[PBEsol] tetragonal BiOI (P4/nmm): theoretical smallest valence-to-conduction band separation at the same k-point = 1.84 eV; vs experimental value: smallest direct gap 1.94 eV (298 K, optical absorption)
[AM05] orthorhombic NdGaO3 (remark: 4f levels left out): theoretical smallest valence-to-conduction band separation at the same k-point = 3.92 eV; vs experimental value: smallest direct gap 6.29 eV (generalized ellipsometry)